DFT results

| Crystal | Symmetry | System | Functional | Remark | Result | experiment |
|---|---|---|---|---|---|---|
| ordered Ge₁.₅Si₁.₅N₄ | #6 | -1.2% isotropic strain within the (100) plane | DFT (PBE) | doubtful | harmonic average of the effective mass of holes over crystal directions 1.383 m_0; E_strain 4.741 meV per atom | - |
| hexagonal Pt₂Si | - | -2.4% isotropic strain within the (0001) plane | MACE-MPA-0 (machine-learned potential) | - | E_strain 9.272 meV per atom; avg. in-plane stress (+ = tension) -5.367 GPa | - |
| Cs₂RbBiF₆ | #225 | +1.6% isotropic strain within the (001) plane | DFT (PBE) | - | E_strain 2.042 meV per atom; avg. in-plane stress (+ = tension) 0.884 GPa | - |
| 1T-HfSe₂ | - | -3% isotropic strain within the (0001) plane | DFT (LDA) | - | E_strain 19.58 meV per atom; avg. in-plane stress (+ = tension) -4.575 GPa | - |
| ordered In₀.₇₅Ga₀.₂₅Se | #156 | uniaxial strain ∥ [0001]: -1% | PBE+D3(BJ) | - | wavenumber of the lowest-lying optical phonon at the Brillouin zone centre (negative if imaginary) 19.30 cm⁻¹ | - |
| ZrGeO4 | P21/c | - | MACE-MPA-0+D3(BJ) (machine-learned potential) | without LO-TO splitting | highest optical phonon frequency at Γ 752 cm⁻¹ | ZrGeO4 (I41/a): highest zone-centre phonon = 802 cm⁻¹ (powder, Raman spectroscopy) |
| YGa₂AlN₄ | #10 | - | DFT (LDA) | - | atomic volume 10.3 Å3/atom | - |
| Cd₂ZnCl₆ | #164 | - | HSE06@PBE | - | calculated bandgap energy 4.91 eV | - |